Simulation summary

K₃F₂Br (100) (No. 71), 10.7 Å thick film by HSEsol => theoretical energy gap 4.61 eV
NiCuZnAl (110) (No. 99), 4.1 Å thick film by PBEsol => E_surf 1.58 J/m^2
platinum ditelluride (PtTe₂) (No. 186), two-dimensional crystal, layer number N = 1 by SG4 => theoretical minimum direct band gap 1.134 eV; vs measured: PtTe2 (layered 1T, P-3m1): band gap = 0.5 eV (monolayer, scanning tunneling spectroscopy)
YCu4Ga8 (C2/m), Au substituting for Cu, 1 in 8 by r²SCAN => a 10.29 Å, cell length b 8.745 Å, cell parameter along the c axis 5.275 Å, average distance from the dopant site to its 10 nearest neighbors 2.719 Å, per-atom volume change ΔV/V0 2.309 %